formula & space group & case & theory & remark & highest zone-center phonon [cm-1] & measured \\
\hline
AgInO$_{4}$Zn$_{2}$ & I-42m, no. 121 & ε = -3% along [110], all other strain components zero & PET-MAD-S 1.6 (machine-learned potential) & without LO-TO splitting & 599 & - \\
Ba3Sr3As2PBr3 & Cm & +1.2% biaxial strain in the (010) plane & r2SCAN & without LO-TO splitting & 217 & - \\
BaBi$_{2}$LaPt$_{2}$ & P-3m1, no. 164 & - & r2SCAN & without LO-TO splitting & 141 & - \\
AsIn$_{6}$NP$_{4}$ & R3, no. 146 & (0001)-plane biaxial strain: -1% & GFN1-xTB (tight binding) & without LO-TO splitting & 384 & - \\
Ba$_{3}$S$_{2}$Se & P-3m1, no. 164 & - & LDA & without LO-TO splitting & 233 & - \\
As$_{7}$GaIn$_{6}$ & R3m, no. 160 & - & r2SCAN & without LO-TO splitting & 253 & - \\
Pt5SiP & P4/mmm & - & PBEsol & without LO-TO splitting & 371 & - \\
Cd$_{2}$HgMg$_{2}$Te$_{5}$ & R3m, no. 160 & (0001)-plane biaxial strain: -3.6%, cell clamped out of plane & HSE06 & without LO-TO splitting & 299 & - \\
FeGa$_{12}$Ru$_{3}$ & Amm2, no. 38 & (001)-plane biaxial strain: +3.6% & HISS & without LO-TO splitting & 351 & - \\
Al2BP2As & I-4m2 & - & PET-OMat-S (machine-learned potential) & without LO-TO splitting & 629 & - \\
Y3GaAlSb5 & R3m & - & r2SCAN & without LO-TO splitting & 301 & - \\
AlCuNiTi & F-43m, no. 216 & (001)-plane biaxial strain: -1% & MACE-MPA-0 (machine-learned potential) & without LO-TO splitting & 290 & - \\
AsCdSeTl & R3m, no. 160 & - & PBEsol & without LO-TO splitting & 191 & - \\
HfZrCuIn & I4/mmm & at 15 GPa & SevenNet-0 (machine-learned potential) & without LO-TO splitting & 163 & - \\
YbPdAg4 & F-43m & on the lattice of YbPdCu4 & MACE-MPA-0 (machine-learned potential) & without LO-TO splitting & 454 & - \\
monoclinic In3GaAlP5 & Cm, monoclinic & - & GFN1-xTB (tight binding) & without LO-TO splitting & 413 & - \\
gallium antimonide & - & shear strain of +2.4% between the [001] and [110] directions & rev-vdW-DF2 & without LO-TO splitting & 214 & unstrained GaSb (zinc blende, F-43m): highest zone-centre phonon = 225.6 cm⁻¹ (Raman scattering) \\
MgS$_{4}$Sc$_{2}$ & R3m, no. 160 & - & r2SCAN & without LO-TO splitting & 423 & - \\
3R-molybdenum disulphide & - & -1.5% [11-20] uniaxial strain & SevenNet-0+D3(BJ) (machine-learned potential) & without LO-TO splitting & 419 & unstrained MoS2 (P63/mmc): highest zone-centre phonon = 470 cm⁻¹ (300 K, infrared reflectivity) \\
Co$_{2}$MgNb & P4/mmm, no. 123 & - & HSEsol & without LO-TO splitting & 280 & - \\
Al$_{4}$Sb$_{5}$Sc & I-4, no. 82 & - & HSE06 & without LO-TO splitting & 307 & - \\
GePd$_{5}$Si$_{4}$ & P4/mmm, no. 123 & - & PET-MAD-S 1.6 (machine-learned potential) & without LO-TO splitting & 305 & - \\
F$_{6}$InNaZr & P312, no. 149 & - & PBEsol & without LO-TO splitting & 557 & - \\
Ge$_{2}$Sn$_{3}$Te$_{10}$ & P-3m1, no. 164 & - & rVV10 & without LO-TO splitting & 133 & - \\
As$_{2}$C$_{2}$MoTi$_{3}$ & P3m1, no. 156 & - & PBEsol & without LO-TO splitting & 644 & - \\
As$_{2}$CuGa$_{3}$Te$_{2}$ & P-4m2, no. 115 & (110)-plane biaxial strain: +1% & r2SCAN & without LO-TO splitting & 256 & - \\
Cd5ZnSe2Te4 & P3m1 & - & PET-OMAD-S (machine-learned potential) & without LO-TO splitting & 191 & - \\
LiLuNiSn & F-43m, no. 216 & (001)-plane biaxial strain: +1% & SevenNet-l3i5 (machine-learned potential) & without LO-TO splitting & 363 & - \\
Ge$_{2}$SnTe$_{2}$Ti & P4mm, no. 99 & - & LDA & without LO-TO splitting & 216 & - \\
Ge$_{3}$Si$_{8}$Sn & P3m1, no. 156 & - & r2SCAN & without LO-TO splitting & 485 & - \\
BaCaAuSb & F-43m & - & PBEsol & without LO-TO splitting & 133 & - \\
Ca$_{3}$Se$_{2}$Te & P-3m1, no. 164 & under 2 GPa & PBEsol & without LO-TO splitting & 255 & - \\